DFT results

Q: What does r²SCAN+rVV10 give for a (001) film of Pt2GeSi (about 7 Å thick (on the ordered crystal's own axes), with Sn for the outermost Ge)?
A: The density of states within about 0.2 eV of the Fermi level is 0.334 states/eV per atom.

Task: estimate the DFT (r2SCAN) result for VHfO4 in Pc.
Answer: volume 10.5 Å³ per atom

Q: What does DFT (LDA) give for a neutral O vacancy defect (4-fold site) in Pt3Ca2O8 in R-3m (26-atom supercell) (remark: doubtful: the result may have an error that comes from the set-up or the analysis)?
A: The mean outward shift of the defect site's first shell of neighbours is -0.115 Å.

Q: What does DFT (LDA) give for AlTi2Ru3 in P-3m1?
A: The calculated band gap is 0.00 eV.

Q: What does DFT (PBEsol) give for A15 V3Si in Pm-3n?
A: The lattice constant a is 4.649 Å.
Experiment gives V3Si (Pm-3n) a = 4.71 Å.

Q: What does PET-OMat-S (machine-learned potential) give for SnCuNi2 in Ama2?
A: The bulk modulus is 147 GPa.

Q: What does r²SCAN+rVV10 give for Sb replacing Sn (site 2 of 2) in Sn3GeO8 in Immm (site fraction 1/6) (remark: doubtful: it includes the strain energy of another functional's geometry)?
A: The substitution energy is 2.02 eV.

Q: What does MACE-MPA-0+D3(BJ) (machine-learned potential) give for a sheet of ZrPtS2Se2 in Pm (4 layers)?
A: The cleavage energy is 0.59 J/m².